DFT results

crystal, space group, system, theory, remark, result, measured
L10 PtZn, P4/mmm, P = 7.5 GPa, optB88-vdW, -, V/N 14.2 Å^3/atom, PtZn (P4/mmm) at ambient pressure: volume 14.40 Å³/atom (diffraction)
antifluorite Na2Se, Fm-3m, (110)-plane biaxial strain: +2%, GW (G0W0 from PBE), -, calculated band gap 3.46 eV, -
B2 MgAg, Pm-3m, +1.5% biaxial strain in the (001) plane, DFT-PBEsol, "doubtful: the k-mesh, or the interpolation on it, may be too coarse", V/N 17.9 Å^3/atom, unstrained MgAg (Pm-3m): volume 16.85 Å³/atom (diffraction)
BN, F-43m, -1% biaxial strain in the (110) plane, GFN1-xTB (tight binding), -, directionally averaged hole effective mass (harmonic mean) 0.747 m_e; elastic strain energy 3.776 meV per atom; mean in-plane stress (negative in compression) -10.43 GPa, -
CaZn3O4, P-43m, -, rigid-ion Morse (force field), -, V/N 13.1 Å^3/atom, -
BAlP2, P-4m2, -, GW (G0W0 from PBE), -, calculated E_g^dir 1.471 eV, -
YScAlN3, P3m1, "-3% biaxial strain in (0001), no Poisson relaxation", DFT (r2SCAN), -, calculated E_g^dir 1.801 eV, -
rhombohedral LaAlO3, R-3c, "+1% biaxial strain in (0001), no Poisson relaxation", PBE+D3(BJ), -, elastic strain energy 3.100 meV per atom; mean in-plane stress (negative in compression) 4.448 GPa, -
Si2GeSn, P-4m2, "+2% biaxial strain in (001), no Poisson relaxation", DFT (LDA), -, elastic strain energy 9.384 meV per atom; mean in-plane stress (negative in compression) 3.078 GPa, -
TiW7, Im-3m, -, DFT (r2SCAN), doubtful, electron-phonon coupling constant λ 0.170, -
Mg5Al3, Amm2, -, PET-OMAD-S (machine-learned potential), -, V/N 19.7 Å^3/atom, -
wurtzite CdSe, -, -, DFT-PBEsol, -, electron effective mass m* 0.05 m_e, electron mass 0.13 m_e (at Γ)
hexagonal La2O2S, -, -, DFT-PBEsol, -, single-crystal elastic constant C33 166.3 GPa; single-crystal elastic constant C44 64.48 GPa; Poisson's ratio (Hill) 0.287; longitudinal acoustic velocity (polycrystalline average) 5.503 km s⁻¹; polycrystalline shear wave velocity 3.006 km s⁻¹; elastic-constant Debye temperature T_D 372.7 K, -
CaGeN2, R-3m, -, PBE0@PBE, -, calculated E_g^dir 3.517 eV, -
NiBi, P63/mmc, fixed NiSb cell, SCAN, -, total magnetic moment per atom 0.00 μ_B/atom, -
rock-salt CaTe, Fm-3m, -, DFT-PBE, -, calculated band gap 1.52 eV, optical gap 4.1 eV
AlN, -, [1-100] axis strained uniaxially by -1.5%, MEAM (force field), -, elastic strain energy 1.318 meV per atom; uniaxial stress σ (positive in tension) -2.562 GPa, -
B2NP, P-4m2, -, PET-OMAD-S (machine-learned potential), -, compression modulus 223 GPa, -
BAlSb2, P-4m2, -, DFT-PBEsol, -, V/N 23.3 Å^3/atom, -
SbAuPdSn, P3m1, -, SevenNet-l3i5 (machine-learned potential), -, lowest Γ-point phonon frequency excluding acoustic modes (imaginary reported as negative) 39.14 cm⁻¹, -
InAlP2, P-4m2, -, GW (G0W0 from LDA), -, calculated E_g^dir 2.458 eV, "In0.5Al0.5P (zincblende random alloy, F-43m): smallest direct gap 2.6 eV (film, low-temperature optical absorption)"
Zr2TaNbN4, P-6m2, -, DFT-PBEsol, -, unit cell dimension a 3.039 Å; cell parameter along the c axis 11.04 Å; theoretical density 9.635 g/cm³; average nearest-neighbor distance ⟨d_NN⟩ 2.212 Å, -
fcc VH2, -, (001)-plane biaxial strain: -1.5%, WC, -, "average DOS within approximately ±0.2 eV of the Fermi level 0.448 states/eV per atom; mean carrier speed at the Fermi energy 3.576 10⁵ m/s; polarization-averaged intraband plasma energy 5.218 eV; in-plane Drude plasma frequency 5.117 eV; c-axis Drude plasma frequency 5.414 eV; product of resistivity and electron mean free path, averaged over directions 7.000 10⁻¹⁶ Ω m²", -
Cd4SeTe3, P-4m2, -, PBEsol0, -, calculated E_g^dir 1.889 eV, -